Sr2Rh2GeSi (P4mm) by vdW-DF3-opt1 (remark: doubtful: it relaxed to a cell whose proportions differ from the given one's by over 8%) -> heat of formation -0.76 eV atom⁻¹
Cu5SnPb (P4/mmm) by PET-OMat-S (machine-learned potential) -> atomic volume 16.6 A^3/atom
Sr3SiO (Pnma), +6.75% shear strain between [010] and [001] by HSE06 -> calculated direct gap Eg,dir 0.836 eV [experiment: unstrained Sr3SiO (Pnma): band gap = 0.84 eV (powder, diffuse reflectance)]
iron palladium (Pm-3m) by MEAM (force field) (remark: not the ground state) -> atomic volume 13.1 A^3/atom
Sn3Se2Te (P-3m1) by PBEsol -> calculated Eg 0.00 eV
Pt2Sn5 (R-3m) by PBEsol -> atomic volume 23.4 A^3/atom
hafnium nitride (P6_3/mmc), initial space group P63/mmc by HSE06 -> atomic volume 11.6 A^3/atom [experiment: HfN (Fm-3m): volume = 11.53 Å³/atom (diffraction)]
Co5PbGe (P4/mmm) by PBEsol -> mean density of states in a window of roughly ±0.2 eV centred on EF 1.667 states/eV per atom, spin polarisation near the Fermi level -78.87 %, G_VRH 34.46 GPa, Hill-averaged Young's modulus 97.10 GPa, C11 228.3 GPa, C12 137.8 GPa
LaAuGa (P6_3/mmc) by PBEsol -> atomic volume 22.8 A^3/atom
monoclinic violet tungsten oxide, ε_biax = -0.75% in the (001) plane by BLYP -> mean density of states in a window of roughly ±0.4 eV centred on EF 0.185 states/eV per atom
Al3Sb2As (Cmcm), uniaxial [001] strain of -2.4% by mBEEF -> calculated Eg 0.00 eV
ZrIrAs (P4/nmm) by r2SCAN -> cell length a 4.584 Å, unit cell dimension c 5.732 Å, theoretical density 9.879 g/cm³, mean nearest-neighbour distance 2.692 Å
RbAu2PSe4 (I222) by PET-MAD-S 1.6 (machine-learned potential) -> G_VRH 7.50 GPa, Hill-averaged Young's modulus 19.62 GPa, ν (Hill average) 0.308, polycrystalline longitudinal elastic wave velocity vl 2.149 km/s, vt (polycrystal) 1.131 km/s, Debye temperature from elastic constants 122.2 K
InTi4NiSe8 (F-43m) by r2SCAN (remark: doubtful) -> magnetization M 0.20 μB per atom
Ta4N5 (I4/m), -4.5% [100] uniaxial strain, lateral dimensions fixed by r2SCAN -> mean nearest-neighbour distance 2.072 Å, min. Ta–1NN distance 2.011 Å, d_max from Ta to its first coordination shell 2.204 Å
CrIr5 (Cmmm), 120° spiral spin structure by LDA (remark: doubtful: it includes the strain energy of another functional's geometry) -> relative energy (ferromagnetic start = 0) 18.75 meV per Cr atom
Li4Sc3InTe8 (C2/m) by r2SCAN -> heat of formation -1.18 eV atom⁻¹
In5GaN3As3 (Cm) by r2SCAN -> average distance from the N site to its 4 nearest neighbors 2.216 Å
Zr3TaGe2 (P-3m1) by r2SCAN -> heat of formation -0.51 eV atom⁻¹
C4H16Cl4FeN2 (P21/c), at 1.5 GPa by SevenNet-l3i5+D3(BJ) (machine-learned potential) -> atomic volume 9.8 A^3/atom [experiment: C4H16Cl4FeN2 (P21/c) at ambient pressure: volume = 11.92 Å³/atom (173 K, diffraction)]
theta-dinickel silicide by WC -> mean density of states in a window of roughly ±0.2 eV centred on EF 0.554 states/eV per atom
RuCo2CuAl4 (I4/mmm), ε_biax = +1.5% in the (001) plane by r2SCAN -> mean density of states in a window of roughly ±0.2 eV centred on EF 0.410 states/eV per atom, strain energy 3.844 meV per atom, avg. in-plane stress (+ = tension) 3.095 GPa
vacancy-ordered double perovskite cesium tellurium bromide by r2SCAN -> atomic volume 37.6 A^3/atom [experiment: volume = 35.71 Å³/atom (diffraction)]
Hf4Ni3Zn (P4/mmm) by mBEEF (remark: doubtful: it includes the strain energy of another functional's geometry) -> heat of formation -0.37 eV atom⁻¹
HfRh4Ag2Si (P4/mmm) by rMS-RPBEl (remark: doubtful: it includes the strain energy of another functional's geometry) -> heat of formation -0.40 eV atom⁻¹
WMo3S2Te6 (Imm2), +1.5% biaxial strain in the (010) plane by r²SCAN+rVV10 -> electron effective mass 0.59 m₀
Zr3TaC2 (C2/m) by PBEsol -> incompressibility 155 GPa
Na4TeO5 (I4), on the lattice of Ag4TeO5 by HISS -> calculated Eg 4.30 eV
Cu2CdSiS3Te (Cm) by HSE06 -> cell length a 8.047 Å, lattice constant b 7.946 Å, unit cell dimension c 6.615 Å, theoretical density 4.752 g/cm³, mean nearest-neighbour distance 2.290 Å, conventional-cell β 125.7 °
CaNiF5 (Immm) by SevenNet-0 (machine-learned potential) (remark: doubtful: it relaxed to a cell whose proportions differ from the given one's by over 8%) -> incompressibility 63 GPa
Y3NiAl3Ge2 (P-62m) by LDA -> mean density of states in a window of roughly ±0.2 eV centred on EF 0.493 states/eV per atom
Zn2In2GaGe (P1), ε_biax = +0.8% in the (001) plane by HSE06 (remark: doubtful: this method may have relaxed the cell to another structure than the given one) -> atomic volume 20.6 A^3/atom